Calculated properties

* PbAu3O6 in R-3: r²SCAN average volume per atom 14 Å^3/atom
* SrTiN2 in P4/nmm: HSE06+D3 average volume per atom 14 Å^3/atom
* Ga2GeTe in I-42d: r2SCAN+rVV10 average volume per atom 26 Å^3/atom
* Cu3VTe2Se2 in Cmm2: r2SCAN+rVV10 average volume per atom 23 Å^3/atom
* K2GeAs2 in Ibam: HSE06 average volume per atom 31 Å^3/atom; vs measured: volume = 30.58 Å³/atom (diffraction)
* MgTi2O5 in C2/c: r²SCAN average volume per atom 11 Å^3/atom; vs measured: MgTi2O5 (Cmcm): volume = 11.37 Å³/atom (diffraction)
* Mg2SnSiAs4 in I-4: r2SCAN+rVV10 average volume per atom 25 Å^3/atom
* Nb4Ru in R-3m: r²SCAN average volume per atom 17 Å^3/atom